First-principles data

CrF<sub>2</sub> (P2<sub>1</sub>/c), biaxially strained by -1.2% in the (100) plane by CHGNet 0.3.0+D3(BJ) (machine-learned potential) => volume per atom 12.9 Å³ per atom [measured: unstrained CrF2 (P21/c): volume = 12.96 Å³/atom (diffraction)]
K2SnBr6 (P4/mnc) by r2SCAN => directionally averaged hole effective mass (harmonic mean) 1.257 m0
Zn<sub>3</sub>MgO<sub>4</sub> (P3m1), +2% biaxial strain parallel to (0001), zero out-of-plane strain by r2SCAN (remark: doubtful) => ΔE vs. the undeformed cell 9.412 meV atom⁻¹
GeSi9 (Cm), -1% uniaxial strain along [010] by PBEsol => longest Ge bond length in the first coordination shell 2.397 Å, mean strain normal to the load axis 0.213 %
In2SeS, sheet by r2SCAN => lowest zone-center optical phonon frequency (negative if imaginary) 41.69 1/cm
RuNiAl2 (Cmmm), P4/mmm order with 67% unlike pairs by PET-OMat-S (machine-learned potential) => energy per atom referenced to the Cmmm atomic arrangement -10.33 meV atom⁻¹
HgMnBa<sub>2</sub>S<sub>4</sub> (P4/mmm), shear strain of +4.5% between the [100] and [001] directions by PET-OMat-S (machine-learned potential) => ΔE vs. the undeformed cell 0.098 meV atom⁻¹, shearing stress (τ) 0.151 GPa
SnSiGe<sub>2</sub> (Pm) by PBE => a-axis lattice constant 7.237 Å, lattice parameter b 4.167 Å, cell parameter along the c axis 10.19 Å, mass density 4.736 g cm⁻³, mean NN distance 2.487 Å, lattice angle β of the conventional cell 90.09 °
AlScB<sub>2</sub>N<sub>4</sub> (Pm) by r²SCAN0 => theoretical energy band gap 4.39 eV
SnGe<sub>6</sub>Si (R3m) by PBEsol => a-axis lattice constant 4.073 Å, cell parameter along the c axis 39.88 Å, mass density 5.066 g cm⁻³, mean NN distance 2.456 Å, shortest center-to-vertex distance in the Sn coordination polyhedron 2.536 Å, longest Sn bond length in the first coordination shell 2.642 Å
rutile NbO<sub>2</sub> by SevenNet-0 (machine-learned potential) => volume per atom 12.2 Å³ per atom [measured: NbO2 (I41/a): volume = 11.71 Å³/atom (diffraction)]
ZrSSe, two-dimensional (2D) nanosheet by BLYP (remark: doubtful) => electron affinity 4.91 eV